Computed values

PET-MAD-S 1.6 (machine-learned potential) gives TiTaNb2C4 in P4mm an average volume per atom of 11.0 Å³ per atom.

PBE predicts that ordered K4Sb0.5P2.5 in No. 38 has an average volume per atom of 32.6 Å³ per atom.

PBE gives InN in F-43m an average volume per atom of 16.1 Å³ per atom. As measured, InN (P63mc) has a volume of 15.39 Å³/atom (diffraction).

PBEsol gives rock-salt sodium fluoride an average volume per atom of 12.4 Å³ per atom. In experiments on NaF (Fm-3m), the volume is 12.49 Å³/atom (341 K, diffraction).